Calculated properties

In2GaAlP4 (#8)
functional: PBEsol
volume: 22.8 Å³ per atom

hexagonal diamond Si
functional: SCC-DFTB (tight binding)
volume: 20.4 Å³ per atom
experimental value: Si (Fd-3m): volume = 20.02 Å³/atom (diffraction)

TlNbOBr4 (#5), under 4 GPa
functional: rev-vdW-DF2
volume: 24.2 Å³ per atom

Cd2GeO4 (#12)
functional: r2SCAN
volume: 11.7 Å³ per atom
experimental value: Cd2GeO4 (Pnma): volume = 13.54 Å³/atom (diffraction)

hcp Co (#194)
functional: HSE06
remark: doubtful: it relaxed to a cell whose proportions differ from the given one's by over 8%
volume: 12.0 Å³ per atom
experimental value: volume = 11.08 Å³/atom (diffraction)

Y6Zn3AlGa2 (#71)
functional: SG4
volume: 22.1 Å³ per atom

NaAlPo2 (I4/mcm)
functional: r²SCAN+D3(BJ)-ATM
volume: 31.0 Å³ per atom

IrNi3 (#221)
functional: r²SCAN+rVV10
volume: 11.3 Å³ per atom

In4P3Bi (#215)
functional: HSE06
volume: 28.4 Å³ per atom

Ga2AlN3 (Imm2), +1% biaxial strain in the (001) plane
functional: mBEEF
volume: 11.1 Å³ per atom

InAlAsBi (#115)
functional: PBEsol
volume: 29.8 Å³ per atom

Li2BaCaSb2 (P-3m1)
functional: HSE06
volume: 27.9 Å³ per atom

SrHfNbVO8 (#8)
functional: r2SCAN
volume: 16.0 Å³ per atom

SrTa2O6 (#12)
functional: PBEsol
volume: 14.6 Å³ per atom
experimental value: SrTa2O6 (Pnma): volume = 13.12 Å³/atom (diffraction)

MnV2 (I41/amd)
functional: SevenNet-0 (machine-learned potential)
volume: 13.2 Å³ per atom

Hf4C2SiSn (#187)
functional: PET-OMAD-S (machine-learned potential)
volume: 16.1 Å³ per atom

β-GaN, (110) in-plane biaxial strain of -3%
functional: r²SCAN+D3(BJ)
volume: 10.9 Å³ per atom
experimental value: unstrained GaN (P63mc): volume = 11.52 Å³/atom (diffraction)

Co2GaGe2 (#164)
functional: vdW-DF-C09
volume: 13.7 Å³ per atom

Hf3ZrN4 (#65)
functional: HISS
volume: 11.6 Å³ per atom

Sr4As2ClBr (#10), (100) in-plane biaxial strain of -1%
functional: r2SCAN
volume: 31.9 Å³ per atom

LuScHfC2 (#44)
functional: r2SCAN
volume: 16.1 Å³ per atom

BaCdO2 (#152)
functional: PBEsol+D3(BJ)
volume: 18.8 Å³ per atom
experimental value: BaCdO2 (Pnma): volume = 16.86 Å³/atom (diffraction)

MgO2 (#205), (001) in-plane biaxial strain of -4.5%
functional: GAM
volume: 9.2 Å³ per atom

Al4N2PAs (#121)
functional: r²SCAN+SOC
volume: 15.2 Å³ per atom